First-principles data

Calculations on a sheet of WMoTe4 (space group Pmn21) (4 layers) with optB88-vdW yield a calculated band gap of 0.00 eV. With r2SCAN meta-GGA, we obtain for a WMn2B4(010) slab (space group #71) (6.2 Å thick film) a calculated band gap of 0.00 eV. Calculations on MgCdSSe (space group #156) with r2SCAN meta-GGA yield a calculated band gap of 2.24 eV. Calculations on an alpha-tungsten diphosphide(100) slab (14.8 Å thick film) with PW91 yield a calculated band gap of 0.00 eV. As measured, bulk WP2 (Cmc21) has a band gap of 0 eV (a metal, no gap). Calculations on a nanosheet of germanium monosulfide with LDA+SOC yield a calculated band gap of 1.52 eV. With DFT (PBE), we obtain for PbBi2Se4 (space group R-3m) a calculated band gap of 0.34 eV. In the lab, it shows a band gap of 0.32 eV. With GLLB-SC, we obtain for an ordered Cd0.5Zn0.5S(11-20) slab (space group #156) (6.0 Å thick film) a calculated band gap of 4.01 eV. With PBE0@PBE, we obtain for a Mg2PBr(11-20) slab (space group #160) (8.5 Å thick film) a calculated band gap of 2.63 eV. Calculations on a TaWN2(100) slab (space group #44) (4.3 Å thick film) with DFT (PBEsol) yield a calculated band gap of 0.00 eV. Calculations on an ordered Zr0.5Ti0.5O2(100) slab (space group #31) (7.8 Å thick film) with DFT (PBEsol) yield a calculated band gap of 3.84 eV. Experiment gives bulk Zr0.5Ti0.5O2 (alloy, Pbcn) a band gap of 3.65 eV (diffuse reflectance at room temperature). Calculations on a NbMo2(100) slab (space group #69) (8.0 Å thick film) with WC yield a calculated band gap of 0.00 eV. Calculations on an InAlPSb(11-20) slab (space group #160) (4.3 Å thick film) with HSE06@PBE yield a calculated band gap of 2.30 eV. Calculations on a nanosheet of GeSi3H with r2SCAN meta-GGA yield a calculated band gap of 0.81 eV. Calculations on InGaS2 (space group P63mc) with RPBE+D3 yield a calculated band gap of 1.04 eV. Calculations on a nanosheet of stannous oxide (space group #31) (3 layers thick) with DFT-LDA yield a calculated band gap of 1.64 eV. When SnO (P4/nmm) is measured, the optical gap is 4.2 eV (nanostructure, 1 layer, electron energy-loss onset). Calculations on Sn3CSi8 (space group C222) with DFT (PBEsol) yield a calculated band gap of 0.00 eV. With HSE06@PBE, we obtain for a nanosheet of ordered InSe0.5S0.5 (space group #8) (1-layer) a calculated band gap of 2.54 eV. With r²SCAN+rVV10, we obtain for a nanosheet of chromium silicon telluride (space group #148) (1-layer) (remark: doubtful: the k-points may have missed a band edge, or a crossing of bands) a calculated band gap of 0.90 eV. Experiment gives bulk CrSiTe3 (layered rhombohedral R-3) a band gap of 0.4 eV (single crystal, 300 K, UV-visible absorption). With PW91, we obtain for a thin (0001)-oriented layer of lithium metal (slab thickness of about 10 Å) a calculated band gap of 0.00 eV. Calculations on a thin (100)-oriented layer of strontium monosilicide (ca. 9 Å thick, outermost strontium exchanged for scandium) with DFT (PBE) yield a calculated band gap of 0.00 eV. With DFT (PBE), we obtain for an In3P2Sb(11-20) slab (space group #156) (6.6 Å thick film) a calculated band gap of 0.61 eV. With HSE06@PBE, we obtain for a CaHfO2F2(11-20) slab (space group #160) (7.3 Å thick film) a calculated band gap of 6.24 eV. With r2SCAN meta-GGA, we obtain for Cd4TeSe2S (space group P-42m) a calculated band gap of 0.95 eV. With HSE03, we obtain for CuAu-ordered Al0.5In0.5As (space group #115) a calculated band gap of 1.08 eV.